With r2SCAN, we obtain for MgBe₂P₂ (magnesium beryllium phosphide) (space group No. 164) a cell length a of 3.644 angstrom, a c-axis length of 6.197 angstrom, a crystal density of 2.430 g cm⁻³ and a mean distance to the closest neighbouring atom of 2.300 angstrom. When MgBe2P2 (P-3m1) is measured, a = 3.65, c = 6.222 Å (Guinier X-ray powder diffraction).

Calculations on PdS (space group P63/mmc) (on the lattice of NiS) with PBEsol yield a bulk resistivity × MFP, basal plane of 19.06 10⁻¹⁶ Ω m² and a ρ_0 × λ (∥ c) of 7.543 10⁻¹⁶ Ω m².